DFT results

compound; space group; system; functional; remark; result; observed
W₂AlB₂; P4/mbm, no. 127; (210) facet; DFT (r2SCAN); -; surface energy γ 2.6 J m⁻²; -
monoclinic dinitrogen tetraoxide; -; -; the Bethe-Salpeter equation for an X-ray absorption spectrum (on r2SCAN's bands); at one of O's 2 sites; BSE absorption cross-section at the first O K-edge peak 3.42 Mb; -
NiOsF₆; R3̄, no. 148; -; DFT (r2SCAN); -; atomic volume 12 Å^3/atom; -
AgMg₂AlSe₄; I4̄2m, no. 121; -; derived from AMSET without the carriers' screening of phonons (r2SCAN's bands fitted to HSE06's, with spin-orbit coupling), and from the phonons' Boltzmann equation (r2SCAN); -; maximum n-type thermoelectric figure of merit at 600 K (κ_L scaled from 300 K) 0.167; -
CaCu₂O₃; Pmmn, no. 59; -; r2SCAN+U; without scattering by spins; "r2SCAN+U phonon thermal conductivity in the a direction at 300 K from Boltzmann transport theory 10.78 W/mK; κ_lat,b (300 K, BTE, r²SCAN+U) 9.43 W/mK; κ_L along c at 300 K (r2SCAN+U, phonon BTE) 3.88 W/mK; largest principal value of the r2SCAN+U BTE lattice thermal conductivity tensor at 300 K 10.78 W/mK; orientation-averaged κ_ph at 300 K with all elements monoisotopic (Boltzmann transport, r2SCAN with a Hubbard U correction) 8.10 W/mK"; -
K₂MoO₄ (potassium orthomolybdate); C2/m, no. 12; -; strained cells' levels (r2SCAN, without spin-orbit coupling); -; deformation potential Ξ of the conduction band 0.8 eV; -
Na2MgSnS4; P2/m; -; r2SCAN+rVV10; -; "lowest optic-mode frequency ω_opt,min 98 cm^-1; highest zone-centre phonon wavenumber with the longitudinal-optical (LO) correction 372 cm^-1"; -
Ti3PbC; Pm-3m; -; DFT (LDA); -; "mass per unit volume 8.21 g/cm^3; decomposition energy ΔE_d (compound minus competing phases) 52 meV/atom; DOS(E_F) 0.79 per eV per atom"; -
Y2GeI2; R-3m; -; hybrid DFT (HSE06); -; theoretical minimum direct energy gap 1.04 eV; -
Ce2ThO6; Immm; -; DFT (r2SCAN); -; "shear modulus μ 82 GPa; Young's modulus (Y) 215 GPa"; -
manganochromite (manganese(II) chromite); -; -; r2SCAN+U; -; formation energy per atom -2.3 eV atom⁻¹; -
smithite (AgAsS2); C2/c; -; HSE06 with spin-orbit coupling where it matters, averaged at 300 K, over all directions; -; direction-averaged hole mass from HSE06 1.81 m_0; -
Nb₅AlSn₂; I4/mcm, no. 140; -; DFT (r2SCAN); -; "shear modulus μ 82 GPa; Young's modulus (Y) 211 GPa"; -
Ag₂CdSiS₄; I4̄2m, no. 121; -; DD-RSH-CAM with spin-orbit coupling; -; theoretical band gap E_g 2.6 eV; Ag2CdSiS4 (Pmn21): band gap = 2.56 eV (powder, diffuse reflectance)
Ti₂V₃C₄; C2/m, no. 12; -; DFT (r2SCAN); -; formation energy per atom -0.8 eV atom⁻¹; -
ordered Mg₀.₅Cd₀.₅Se; Pna2₁, no. 33; -; HSEsol; -; ε_s 8; -
LiY₆Ni₂; Immm, no. 71; (100) facet; DFT (r2SCAN); -; work function Φ 3.0 eV; -
Mn2SiB2; Cmmm; -; DFT (r2SCAN); -; "shear modulus μ 128 GPa; Young's modulus (Y) 309 GPa"; -
Ba₃Pt₇B₂; R3̄m, no. 166; -; DFT (r2SCAN); -; total magnetic moment per atom 0.0 μB per atom; -
YIn₃N₄; Cm, no. 8; -; DFT (r2SCAN); -; formation energy per atom -0.5 eV atom⁻¹; -
double perovskite Ba₂MnMoO₆; -; -; Boltzmann equation in the hybrid HSE06; without scattering by spins; "κ_L anisotropy (max/min) at 300 K from the HSE06 phonon BTE 1.00; lowest principal lattice thermal conductivity (LTC) at 300 K from an HSE06 phonon BTE calculation 3.22 W/mK; average κ_L at 300 K (HSE06, BTE) 3.22 W/mK"; -
AlSiCN; Pmn21; -; r2SCAN, static, by perturbation theory; -; "powder-averaged static SHG coefficient 2.48 pm/V; max. static d_eff (all polarizations parallel) 3.92 pm/V"; -
CaPd3O4; Pm-3n; -; DFT (r2SCAN); -; theoretical band gap E_g 0.0 eV; band gap = 0.12 eV (NaPt3O4-type, optical spectroscopy)
Cs₂CeO₃; Cmc2₁, no. 36; -; DFT (r2SCAN); -; incompressibility 37 GPa; -
chalcopyrite MgSnAs₂; -; -; r2SCAN, harmonic; -; "r2SCAN wavenumber of the lowest Γ-point optical phonon (negative when imaginary) 68 cm^-1; r2SCAN frequency of the highest-lying Γ phonon before the LO-TO correction 289 cm^-1; lowest cell-doubling phonon frequency (r2SCAN, negative if imaginary) 48 cm^-1; frequency of the most unstable phonon mode from r2SCAN (negative, or 0 if all modes are stable) 0 cm^-1; maximum phonon frequency (r2SCAN) 305 cm^-1; average phonon frequency (r2SCAN) 173 cm^-1"; -
BaAgBiSe₃; Cmcm, no. 63; -; r2SCAN+rVV10; -; total magnetic moment per atom 0.0 μB per atom; -
Sn3WO6; C2/c; -; r2SCAN+rVV10; -; formation energy per atom -1.8 eV atom⁻¹; -
zinc-blende BeSe; F-43m; -; a thermal average over PBEsol's bands (fitted to HSE06's, with spin-orbit coupling); -; hole conductivity effective mass (HSE06 bands) 0.567 m_0; -
Li₂Sr₂Nb₃O₁₀; I4/mmm, no. 139; -; r2SCAN+rVV10; -; "lowest principal plasma energy 0.22 eV; median-to-maximum ratio of the plasma frequencies along the three principal axes 1; solar-weighted absorptance of a planar surface 71 %; daylight transmittance at a film thickness of 10 nm 98 %; quasi-static Q_LSPR (−ε_1/ε_2) at 633 nm 0.00; 633 nm reflectivity 6 %"; -
Nb₂Cr₂C₃; R3̄m, no. 166; (0001) facet; DFT (r2SCAN); -; work function Φ 4.1 eV; -
Hf3NiN; Cmcm; -; DFT (r2SCAN); -; "mass per unit volume 13.06 g/cm^3; decomposition energy ΔE_d (compound minus competing phases) -42 meV/atom; atomization energy per atom 6.79 eV atom⁻¹; DOS(E_F) 0.41 per eV per atom"; -
Na3Ag4Sb4; Immm; (110) surface; r2SCAN+rVV10; -; work function Φ 3.6 eV; -